Computed values

Formula; Space group; System; Functional; Calculated electronic band gap [eV]; observed
Rh-Ag-Zn compound RhAg₂Zn₄; I4/mmm; -; sX-LDA; 0.00; -
AlInGaBAs₄; Pm; at 1.5 GPa; DD-r²SCANH; 0.97; -
silver zinc aluminum sulfide AgZn₂AlS₄; I4̄2m; -; optB86b-vdW; 1.81; -
potassium lithium tin telluride K₂Li₂SnTe₄; Fmm2; +2.4% biaxial strain in the (001) plane; mTASK; 2.08; -
Fr₆H₂BrCl₃; Cm; -; DFT (PBEsol); 2.55; -
Mg-Hf-Pd compound MgHfPd; P4/nmm; -; HSEsol; 0.00; -
ordered ZnSe₀.₅Te₀.₅; I4̄2d; -; vdW-DF-cx; 1.09; ZnSe0.5Te0.5 (alloy, F-43m): band gap = 2.12 eV
cadmium zinc selenide Cd₂ZnSe₃; I4̄m2; at 6 GPa; DFT (r2SCAN); 1.41; Cd2ZnSe3 (alloy, P63mc) at ambient pressure: band gap = 1.99 eV (295 K, photoluminescence)